Mg3ZnSe4 (space group P-43m), temperature: 300, mass of: Mg, mass: 51.7 by Boltzmann equation in r2SCAN, with Mg's mass set to 51.7 => wave-like tunneling fraction of the lattice thermal conductivity at 300 K from the Boltzmann transport equation in r2SCAN with the mass of one element altered 1.76 %, four-phonon contribution to the total scattering rate of heat-carrying phonons at 300 K with one element's mass modified (BTE, r2SCAN) 13.2 %, phonon mean free path at 50% cumulative lattice thermal conductivity at 300 K (BTE, r2SCAN, one element's mass changed) 90.2 nm, κ_L along a at 300 K (BTE, r2SCAN, one element's mass modified) 14.19 W/mK, b-axis lattice thermal conductivity at 300 K (BTE, r2SCAN) with the atomic mass of one element changed 14.19 W/mK, phonon thermal conductivity in the c direction at 300 K from the BTE with r2SCAN force constants and one element assigned a different mass 14.19 W/mK
YAg4Al2 (space group I4/mmm) by a learned potential, at 300 K with vibrations, on a structure that the potential relaxed and DFT didn't => MLIP atomic volume at 300 K with phonon contributions 18.23 A^3/atom
Na6ZnO4 (space group P6_3mc) by HSE => calculated bandgap 3.15 eV
ordered In0.125Ga0.875N (space group Cm) by r²SCAN => theoretical density 6.23 g/cc, decomposition energy (negative if stable) 29 meV/atom, cohesion energy 4.32 eV atom⁻¹
ThGeS (space group I4/mmm) by linear response in r2SCAN => EPC constant λ calculated with r2SCAN 0.86
Ra2MnS3 (space group Pnma), temperature: 300, mass of: Ra, mass: 87.6 by Boltzmann equation in r2SCAN+rVV10, with Ra's mass set to 87.6 (remark: without scattering by spins) => Tr(κ_ph)/3 at T = 300 K from the phonon Boltzmann equation at the r2SCAN level, with one atomic species assigned a different mass 2.59 W/mK, lattice thermal conductivity along the most conductive direction at 300 K (BTE, r2SCAN, atomic mass of one element changed) 3.62 W/mK, lattice thermal conductivity along the least conductive direction at 300 K (BTE, r2SCAN, one element's atomic mass modified) 2.01 W/mK, κ_lat anisotropy ratio (max/min) at 300 K from the r2SCAN phonon BTE with mass substitution on a single element 1.80, r2SCAN BTE isotope-pure κ_ph at T = 300 K, averaged over directions, with one element assigned a different mass 2.60 W/mK, κ_L along a at 300 K (BTE, r2SCAN, one element's mass modified) 2.15 W/mK
zircon-type YAsO4 (space group I4_1/amd) by r²SCAN => V/N 13.1 A^3/atom; vs experimental value: volume = 12.40 Å³/atom (diffraction)
BaMgCoN2 (space group C2/m) by r²SCAN => calculated bandgap 0.63 eV
Zr5Sn3Si (space group P6_3/mcm), (0001) facet by r2SCAN+rVV10 => electron work function 3.53 eV
Li3BiO4 (space group Pnma) by r²SCAN => bulk modulus B 57 GPa
Sc4CoTe (space group Pnma) by r2SCAN+rVV10 => shear modulus μ 39 GPa, Young's modulus (Y) 99 GPa
Gd5Y3O12 (space group C2) by r²SCAN (remark: the magnetic order is undecided) => net magnetization 0.00 μ_B/atom
YFe2Al10 (space group Cmcm), (100) facet by r²SCAN => surface energy γ 1.27 J/m²
PtSi2 (space group Pnnm) by Ziman's formula (on r2SCAN's electron-phonon coupling, with PBEsol's spin-orbit correction) => temperature coefficient of the phonon-limited resistivity at 300 K (r2SCAN, with any spin-orbit correction) 0.383 % per K
Ho6WO12 (space group R-3) by Boltzmann equation in r2SCAN => off-diagonal fraction κ_OD/κ_L at 300 K (BTE, r2SCAN) 11.00 %, max-to-min anisotropy ratio of the phonon thermal conductivity at 300 K from r²SCAN BTE calculations 1.32, worst-direction phonon thermal conductivity k_ph at 300 K (Boltzmann transport, r2SCAN) 3.85 W/mK, mean ratio of phonon line width to phonon frequency at 300 K (DFT-BTE, r2SCAN) 2.40 %, lattice thermal conductivity (κ_xx + κ_yy + κ_zz)/3 at 300 K in r2SCAN 4.26 W/mK
Pb3(BO3)2 (space group C2/m) by HSE => calculated smallest valence-to-conduction band separation at the same k-point 4.04 eV, calculated band gap in the presence of spin-orbit coupling 3.69 eV